Computed values

AlTe (R3m), at 8 GPa by r²SCAN+D3(BJ) => volume 26.1 A^3/atom
InRhF6 (R-3) by PET-MAD-S 1.6+D3(BJ) (machine-learned potential) => volume 12.7 A^3/atom
ordered Cd₀.₅Zn₀.₅Se (R3m), (0001) in-plane biaxial strain of +2% by HSE06 => volume 26.7 A^3/atom
PdPtAuCu₂ (Cm), under an applied pressure of 10 GPa by EAM (force field) => volume 13.1 A^3/atom
ordered In₀.₅Ga₀.₂₅Al₀.₂₅As₀.₂₅Sb₀.₇₅ (Cm) by r²SCAN => volume 30.3 A^3/atom
ordered Hf₀.₅Zr₀.₅S₂ (P3̄m1), (1+1) SL by rev-vdW-DF2 => volume 22.2 A^3/atom
ordered Mg₀.₄Cd₀.₆S₀.₆Te₀.₄ (R3m), uniaxial strain ∥ [112̄0]: -1.6% by GGA-PBEsol => volume 27.4 A^3/atom
SrAl2S4 (I422), +0.8% biaxial strain in the (110) plane by PBEsol+D3(BJ) => volume 22.1 A^3/atom
Li₃TaSSe₃ (R3m) by GGA-PBEsol => volume 29.2 A^3/atom
ordered Sc₀.₂₅In₀.₅Al₀.₂₅N (R3̄m), under an applied pressure of 8 GPa by PET-OMAD-S (machine-learned potential) => volume 10.7 A^3/atom
TaVC2 (Pmmn) by LDA => volume 9.7 A^3/atom
PbCl₃ (Fm3̄m) by GGA-PBEsol => volume 37.9 A^3/atom
ZrNi2Si2 (I4/mmm), -1.5% biaxial strain in the (110) plane by r²SCAN => volume 13.3 A^3/atom [measured: unstrained ZrNi2Si2 (I4/mmm): volume = 13.61 Å³/atom (diffraction)]
Fr₂MnI₂Cl₄ (I4/mmm) by HSE06 => volume 36.1 A^3/atom
L10 NbIr, (110) in-plane biaxial strain of +1.6% by HSE06 => volume 15.8 A^3/atom [measured: unstrained NbIr (P4/mmm): volume = 15.66 Å³/atom (diffraction)]
Pb4HgS3Se2 (R3m) by GGA-PBEsol => volume 25.6 A^3/atom
TiTaWAl (F-43m) by SOGGA => volume 16.0 A^3/atom
ordered CsK₀.₅Rb₀.₅AuP (Pm), under an applied pressure of 2 GPa by SevenNet-l3i5 (machine-learned potential) => volume 30.8 A^3/atom
Ca₄H₆BrCl (C2/m), (010) in-plane biaxial strain of +0.75% by GGA-PBEsol => volume 14.1 A^3/atom
In₄SnO₈ (C2/m) by GGA-PBEsol => volume 14.3 A^3/atom
HfSiC₂ (Pmn2₁) by PET-MAD-S 1.6 (machine-learned potential) => volume 11.5 A^3/atom
Na₃In₃SeS₅ (P31m), under an applied pressure of 2 GPa by GGA-PBEsol => volume 20.6 A^3/atom
SrTe (P63/mmc), at 4.5 GPa by GGA-PBEsol => volume 33.1 A^3/atom
LaAgZnSb₂ (P3m1) by PET-MAD-S 1.6 (machine-learned potential) => volume 27.0 A^3/atom